DFT results

Crystal & Symmetry & Functional & Result & observed \\
\hline
GaN (gallium nitride) & - & revTPSS & volume 12 Å³ per atom & volume = 11.52 Å³/atom (diffraction) \\
Ca₃Cr₂Si₃O₁₂ & Ia3̄d, cubic & r²SCAN & bulk modulus 162 GPa & bulk modulus = 162 GPa (uvarovite, powder, isothermal, static compression) \\